DFT results

At the HSE06 hybrid DFT level, monoclinic NbTeBr3 (space group P2/c) shows a theoretical least direct gap of 1.67 eV and a theoretical band gap with spin-orbit coupling of 1.54 eV.
Measurements on LuO2H2Cl (P21/m) find a volume of 11.46 Å³/atom (140 K, diffraction). According to DFT (PBE), monoclinic LuO2H2Cl (space group P2_1/m) has a volume of 11.9 Å³ per atom.
At the r2SCAN meta-GGA level, ReCoP (space group Pnma) shows a formation energy of -0.30 eV per atom.
According to r2SCAN+U, inverse spinel magnesium gallate (space group Imma) (non-spin-polarized) has a formation energy of -2.47 eV per atom.
According to r2SCAN+D4, O (space group P3121) has a net magnetic moment of 0.00 μB per atom.
At the r2SCAN meta-GGA level, trigonal Au5Na3Si2 (space group P-3m1) shows a net magnetic moment of 0.00 μB per atom.
At the r2SCAN meta-GGA level, KAg4Cl5 (space group I-4) shows a net magnetic moment of 0.00 μB per atom.
At the r2SCAN+rVV10 level, Rb2ZrI6 (space group P-3m1) shows a density of 4.53 g/cm³ and a cohesive energy of 3.20 eV/atom.
According to r2SCAN+rVV10, monoclinic BiRbCs2Cl6 (space group P2_1/c) has a net magnetic moment of 0.00 μB per atom.
According to r2SCAN+U, orthorhombic GaFeSr2O5 (space group Ima2) has a formation energy of -2.55 eV per atom.
Experiment gives Bi3O4Cl (C2/c) a volume of 18.66 Å³/atom (293 K, diffraction). According to r2SCAN+rVV10, monoclinic Bi3O4Cl (space group C2/c) has a volume of 18.5 Å³ per atom.
According to r2SCAN+rVV10, triclinic Ga2Hg3Br8 (space group P-1) has a lattice energy of 273.1 kJ/mol.
According to r2SCAN+rVV10, monoclinic VSc2Te4 (space group Cm) has a net magnetic moment of 0.00 μB per atom.
At the r2SCAN+U level, monoclinic Co5Li3O10 (space group C2/m) shows a formation energy of -1.43 eV per atom.
When InOCl (Pmmn) is measured, the density is 4.64 g/cm³. According to HSEsol, InOCl (space group Pmmn) has a theoretical least direct gap of 4.42 eV, a density of 4.51 g/cm³ and an energy above competing phases of -12 meV/atom.
At the r2SCAN+rVV10 level, triclinic WSe6ICl6 (space group P-1) (remark: the magnetic order is undecided) shows a largest atomic moment of 0.56 μB, a magnetisation of 0.00 T and a lead of parallel spins over the best other order of -1 meV per magnetic atom.